Simulation summary

| formula | space group | case | theory | remark | result | lab value |
|---|---|---|---|---|---|---|
| Li2O | Fm-3m | neutral O vacancy, 48-atom cell, Li-rich | PW91 | doubtful: it includes the strain energy of another functional's geometry | formation energy 1.29 eV | - |
| Ge2Si3C3Sn2 | P3m1 | N_{C} defect (site 1 of 3), 1 of 9 replaced | PBEsol | - | electronic DOS in a window of about ±0.4 eV centered on the Fermi energy 0.144 states/eV per atom | - |
| HfWO4 | P21 | (001) surface, 10.3 Å film | PBE | - | E_vac − E_F 2.76 eV | - |
| SnGe3Se4 | P21/m | sheet, 1 layer | rev-vdW-DF2 | - | E_f -0.17 eV atom⁻¹ | - |
| MgBiSbO6 | P4_2nm | - | r2SCAN | - | atomic volume 12.0 Å3/atom | - |
| Ta2WMo2(1 0 0) slab | C2/m | 6.5 Å thick film | r2SCAN | - | theoretical electronic band gap 0.00 eV | - |
| GeSiO4 | P21 | - | PBE+D3(BJ) | - | E_f -2.22 eV atom⁻¹ | - |
| Nb3Au2 | I4/mmm | - | PBEsol | - | E_f -0.19 eV atom⁻¹ | - |
| Nb2O3Se | P3m1 | - | vdW-DF-C09 | - | electronic DOS in a window of about ±0.4 eV centered on the Fermi energy 0.686 states/eV per atom | - |
| Ir2P | Fm-3m | (111) surface, 16.1 Å film | PET-OMAD-S (machine-learned potential) | - | E_surf 2.29 J/m² | - |
| Sc2AlIn2GaN6 | C2 | - | PBE | - | hole effective mass m_h* harmonically averaged over directions 0.499 m₀ | - |
| purple gold (Al2Au) | - | - | PBEsol | - | E_f -0.46 eV atom⁻¹ | formation enthalpy = -30.2 kcal/mol (298 K) |
| ordered Sn0.5Si0.5C | P-4m2 | - | optB88-vdW | - | transverse sound velocity v_t of the polycrystalline aggregate 4.865 km/s; θ_D^el 674.6 K | - |
| InGa2AlSb4 | Cm | - | PET-OMAD-S (machine-learned potential) | - | atomic volume 30.1 Å3/atom | - |
| IrCuAl3 | P3m1 | - | revPBE | doubtful: it includes the strain energy of another functional's geometry | E_f -0.55 eV atom⁻¹ | - |
| Hf2Ti2CN3 | R-3m | V_{C}× defect, 32-atom cell, μ_i = μ_i(pure element) | rSCAN | doubtful: it includes the strain energy of another functional's geometry | formation energy 1.62 eV | - |
| WIr3O8 | Immm | - | TPSS | - | electronic DOS in a window of about ±0.4 eV centered on the Fermi energy 0.448 states/eV per atom | - |
| BiSb3SeTe5(0 1 0) slab | Cm | 8.5 Å thick film | PBEsol | - | average nearest-neighbor distance ⟨d_NN⟩ 2.766 Å; geometric slab thickness excluding atomic radii 8.860 Å; min. internuclear distance 2.559 Å | - |
| FeSi-type RuSi | - | Al_{Ru} defect, Al doping level: 6.25% | PBEsol | - | unit-cell edge length a 4.693 Å; ⟨d_NN⟩ (dopant site, 13-fold coordination) 2.694 Å; ΔV/V (per-atom volumes) 0.177 % | - |
| SnPtS4 | C2/m | - | PET-MAD-S 1.6+D3(BJ) (machine-learned potential) | - | atomic volume 20.8 Å3/atom | - |
| InGaSe2 | R3m | - | PBE+D3(BJ) | - | incompressibility 29 GPa | - |
| TiSiO4 | Pmc21 | - | r2SCAN | doubtful | c lattice constant 5.122 Å | - |
| rutile SnO2(0 0 1) slab | - | 8.0 Å thick film | PBE | doubtful: it includes the strain energy of another functional's geometry | E_surf 1.84 J/m² | - |
| In2Al2P3Sb | Pm | As substituting for P (site 2 of 3), 1 in 12 | PBEsol | - | ΔE_sub 0.10 eV | - |
| TaN | P-62m | - | r2SCAN | - | electronic DOS in a window of about ±0.2 eV centered on the Fermi energy 0.086 states/eV per atom | - |
| NbMoSe4 | P-6m2 | Mo_{Nb}× defect, periodic cell with 24 atoms | PBE+D3(BJ) | - | average nearest-neighbor outward relaxation at the defect site -0.038 Å; largest displacement magnitude among host-lattice atoms 0.068 Å | - |
| ZrTi2N3 | I4/mmm | - | PBEsol | - | atomic volume 10.3 Å3/atom | - |
| In3GaS6 | R3 | neutral S vacancy (site 1 of 2), 30-atom cell, from the pure elements | r2SCAN | doubtful: it includes the strain energy of another functional's geometry | formation energy 1.74 eV | - |
| orthorhombic SnF2 | - | - | PET-MAD-S 1.6 (machine-learned potential) | doubtful: it relaxed to a cell whose proportions differ from the given one's by over 8% | atomic volume 18.0 Å3/atom | volume = 18.11 Å³/atom (diffraction) |
| MoReS4 | Cm | - | PBE+D3(BJ) | - | average interlayer spacing 6.006 Å | - |
| Pt7Au | Fm-3m | - | LDA | - | atomic volume 15.0 Å3/atom | - |
| Ru2Si(0 0 1) slab | Pnma | 3.7 Å thick film | PBEsol | - | average nearest-neighbor distance ⟨d_NN⟩ 2.385 Å; geometric slab thickness excluding atomic radii 2.532 Å; min. internuclear distance 2.294 Å | - |